| Crystal | Space group | System | expt. | Theory | Remark | Result |
|---|---|---|---|---|---|---|
| InS | R3m | sheet, 4 layers | - | PBE+D3(BJ) | doubtful | EA 4.89 eV |
| Ti4Si3Ge | P2/m | neutral Ge-on-Si antisite (next to 2 Ge, 2 Si and 8 Ti), 32-atom cell | - | rev-vdW-DF2 | - | mean density of states in a window of roughly ±0.4 eV centred on EF 0.633 states/eV per atom |
| Ga2SeS | P3m1 | sheet, 1 layer | - | PBE+D3(BJ) | - | average nearest-neighbor distance 2.411 Å; out-of-plane distance between the outermost atoms 4.727 Å; lattice parameter a 3.680 Å |
| SrCaTe2 | P4/mmm | - | - | MACE-MPA-0 (machine-learned potential) | - | formation energy -1.71 eV atom⁻¹ |
| (100)-oriented CuPd3 surface | I4/mmm | 3.8 Å thick | - | MACE-MPA-0 (machine-learned potential) | - | surface energy σ 1.46 J m-2 |
| Os2CsO6 | I4_1/amd | neutral oxygen vacancy (V_O), 36-atom supercell, referenced to the pure elements | - | PBE | doubtful: it includes the strain energy of another functional's geometry | defect formation energy 2.81 eV |
| Cd2SeTe | P3m1 | phosphorus at the tellurium position (P_Te), substituted fraction x = 1/9 | - | PBE | - | energy of substitution 1.39 eV |
| monoclinic TaLaO4 | - | neutral copper interstitial (Cu_i), 24-atom supercell, referenced to the pure elements | - | PBE | - | defect formation energy 3.50 eV |
| Ga3InAs4 | Cm | - | - | PBEsol | - | shortest interatomic contact 2.445 Å |
| SnGeBi4Se8 | - | lead at the bismuth position (Pb_Bi) (site 3 of 4) in a sheet, x_Pb = 25% | - | revTPSS | doubtful | work function φ 5.46 eV |
| GaBAl2As2Sb2 | Cm | - | - | PBEsol | - | avg. distance from Ga to its 4 NNs 2.590 Å; avg. distance from B to its 4 NNs 2.244 Å |
| (110)-oriented Mo2W surface | I4/mmm | 8.9 Å thick | - | PBEsol | - | average nearest-neighbor distance 2.646 Å; extent of the slab's atomic coordinates along the surface normal 6.519 Å; shortest interatomic contact 2.637 Å |
| ZnHgMg2O4 | Amm2 | neutral zinc-on-mercury antisite defect (Zn_Hg), 32-atom simulation cell | - | WC | - | calculated largest Eg near the Fermi energy 0.911 eV; calculated highest occupied to lowest unoccupied eigenvalue gap 0.911 eV |
| zinc-blende AlP | - | - | band gap 2.43 eV (zinc blende, 298 K) | LDA | - | calculated VBM–CBM gap 1.49 eV |
| Ge2SSe | - | neutral Se-on-Ge antisite (next to 2 S and 1 Se) in a sheet, 32-atom cell | - | PBEsol | doubtful | valence band maximum below the vacuum level 4.33 eV |
| (010)-oriented NiTiS2 surface | Imm2 | 5.6 Å thick | - | LDA | - | work function φ 4.81 eV |
| (11-20)-oriented Be2K2AsP surface | P-6m2 | 7.6 Å thick | - | PBE+D3(BJ) | - | EA 2.15 eV |
| Al4PSb3 | Amm2 | - | - | r2SCAN0 | - | calculated VBM–CBM gap 1.97 eV |
| (11-20)-oriented ZnCdTe2 surface | P3m1 | 6.6 Å thick | - | PBEsol | - | EA 3.55 eV |
| NbCrN | P4/nmm | neutral H interstitial, 24-atom cell, from the pure elements | - | PET-OMat-S (machine-learned potential) | - | defect formation energy 0.26 eV |
| Si5GeN8 | Pm | neutral nitrogen vacancy (V_N) (site 7 of 8), 42-atom supercell, referenced to the pure elements | - | PBEsol | doubtful: it includes the strain energy of another functional's geometry | defect formation energy 5.75 eV |
| (110)-oriented ZnO surface | P4_2/mnm | 9.8 Å thick | bulk ZnO (hexagonal, P63mc): band gap 3.35 eV | HSE06@PBE | - | calculated direct band gap 2.816 eV |
| (010)-oriented Cu2Pt surface | P2_1/m | 5.4 Å thick | - | r²SCAN | - | mean density of states in a window of roughly ±0.2 eV centred on EF 0.418 states/eV per atom |
| Ga2AlN3 | Imm2 | (010) surface, 18.9 Å film | - | PBEsol | - | EA 3.79 eV |
| In4TeSSe2 | Cm | - | - | PBE+D3(BJ) | - | avg. distance from Te to its 3 NNs 2.813 Å; avg. distance from S to its 3 NNs 2.576 Å |
| (100)-oriented α-cristobalite SiO2 surface | P4_12_12 | 7.4 Å thick | SiO2 (amorphous): mean surface energy 0.259 J/m² (296 K, heat of solution) | MS2 | doubtful: it includes the strain energy of another functional's geometry | surface energy σ 0.67 J m-2 |
| Al2PAs | P-4m2 | neutral P-on-As antisite, 32-atom cell, from the pure elements | - | PBE+D3(BJ) | - | defect formation energy -0.35 eV |
| Mo3S4SeTe | Cm | sheet, number of layers: 1 | - | PET-OMat-S+D3(BJ) (machine-learned potential) | - | cleavage energy Ecl 0.52 J m-2 |
| GaAuLi2 | F-43m | - | - | AM05 | - | mean density of states in a window of roughly ±0.2 eV centred on EF 0.292 states/eV per atom; Fermi velocity averaged over the Fermi surface 10.51 10⁵ m/s |
| C | Fmmm | - | a = 2.456, b = 4.254, c = 6.696 Å (diffraction, on the paper's own axes); C (hexagonal diamond (lonsdaleite, 2H), P63/mmc): density 3.52 g/cm³ (theoretical density from lattice constants) | rev-vdW-DF2 | - | lattice parameter a 2.467 Å; b 4.269 Å; cell parameter along the c axis 6.675 Å; D_calc 2.270 g/cm^3; average nearest-neighbor distance 1.423 Å; mean layer spacing 3.337 Å |
| (110)-oriented chalcopyrite GaLiSe2 surface | - | 10.4 Å thick | - | vdW-DF2 | doubtful: it includes the strain energy of another functional's geometry | surface energy σ 0.46 J m-2 |
| PbGe2SiO8 | C2 | N substituting for O (site 4 of 4), 12.5% N | - | HSE06@PBE | doubtful | calculated largest Eg near the Fermi energy 2.737 eV |